Calculated properties

compound, symmetry, case, theory, remark, average volume per atom [A^3/atom], lab value
ZnCdSeTe, P3m1, +1% biaxial strain in the (11-20) plane, DFT-PBEsol, -, 28.4, -
zinc-blende SiGe, -, at 2 GPa, DFT-PBEsol, -, 21.0, -
GeSiO4, C2221, +1% uniaxial strain along [001], DFT-PBEsol, -, 13.6, -
CsCl-type RuSi, Pm-3m, at 3 GPa, PW91, -, 12.6, -
MoGe, P2₁3, -, PET-MAD-S 1.6 (machine-learned potential), -, 15.4, -
LuHf2TaO8, I-4, -, DFT (r2SCAN), -, 11.3, -
PdAuAg6, P4/mmm, -, EAM (force field), -, 16.6, -
Hg₄SeS₃, P4̄3m, -, PBEsol+D3(BJ), -, 25.7, -
Y2VAs2O2, P-6m2, at 2.5 GPa, DFT (r2SCAN), doubtful, 17.4, -
WSSe, P3̄m1, "(0001) biaxial strain, ε = -1.2%", PET-OMat-S+D3(BJ) (machine-learned potential), -, 18.5, -
SnSi₃C₂Ge₂, Pmm2, "(001) biaxial strain, ε = +1.6%", DFT-PBEsol, -, 16.7, -
Sn₃S₅Se, P3m1, -, PBE+D3(BJ), doubtful, 23.0, -
Co₂RuPd₂Si₅, P4mm, -, MACE-MPA-0 (machine-learned potential), doubtful: it relaxed to a cell whose proportions differ from the given one's by over 8%, 12.5, -
AuHgSn₈, C222, -, vdW-DF2, -, 31.8, -
WMoO5, Amm2, -, DFT-PBE, -, 13.4, -
Al₂SeS, Pmn2₁, +1.6% uniaxial strain parallel to [100], DFT-PBE, -, 25.6, -
PdAuSb₈, C222, -, PET-OMAD-S (machine-learned potential), -, 25.3, -
CoNiCu, P3m1, -2% uniaxial strain parallel to [11̄00], PET-OMat-S (machine-learned potential), -, 11.0, -
orthorhombic NiGe, Pnma, -, RPBE, -, 14.1, volume 13.40 Å³/atom (diffraction)
anti-CdCl2-type Cs2O, R-3m, -1% biaxial strain in the (0001) plane, WC, -, 34.2, unstrained Cs2O (R-3m): volume 33.10 Å³/atom (diffraction)
BaSrZr₂O₆, Amm2, "(100) biaxial strain, ε = +3%", rigid-ion Morse (force field), doubtful, 15.3, -
InAlSb₂, P3m1, +1% uniaxial strain parallel to [112̄0], PET-OMAD-S (machine-learned potential), -, 31.8, -
TiW, Pm3̄m, -, DFT-PBE, -, 16.0, -
Sc₃Al₂GaN₆, R3, -, DFT-PBE, -, 12.8, -